First-principles data

## Y4Ta3NbO16 (space group C2), on the lattice of Sc4Ta3NbO16
PBEsol results
electron effective mass m*: 1.15 m₀

## tetragonal Ti$_2$Cu$_2$GeSiSb$_2$ (space group P$\bar{4}$m2)
PBEsol results
lowest Γ-point phonon frequency excluding acoustic modes (imaginary reported as negative): 84.32 1/cm

## orthorhombic SrPd$_3$B (space group Imma)
PBEsol results
lowest Γ-point phonon frequency excluding acoustic modes (imaginary reported as negative): 55.62 1/cm

## ZrAs2O6F2 (space group P-3m1), +2.4% uniaxial strain along [0001]
rev-vdW-DF2 results
cell volume per atom: 15 Å^3/atom

## tetragonal Ta$_2$Co (space group I4/mcm), uniaxial strain ∥ [110]: +3%
PBEsol results
cell volume per atom: 15 Å^3/atom
expt.: unstrained Ta2Co (I4/mcm): volume = 15.49 Å³/atom (diffraction)

## orthorhombic Hg$_5$BeSe$_5$Te (space group Pmm2)
SCAN results
calculated VBM–CBM gap: 0.0 eV

## hexagonal Bi$_2$Si$_3$O$_9$ (space group P6$_3$/m), (10$\bar{1}$0) biaxial strain, ε = +1.5%
r2SCAN results
lattice parameter c: 9.659 angstrom
crystallographic density D$_x$: 5.439 g/cm^3
average nearest-neighbor distance ⟨d$_{NN}$⟩: 1.697 angstrom
minimum first-shell coordination distance d$_{min}$ of Bi: 2.148 angstrom
d$_{max}$ from Bi to its first coordination shell: 2.163 angstrom
strain perpendicular to the (10$\bar{1}$0) plane: -0.532 %

## Cs2H2SSe (space group P-1), at 1.5 GPa
r2SCAN results
electron effective mass m*: 0.47 m₀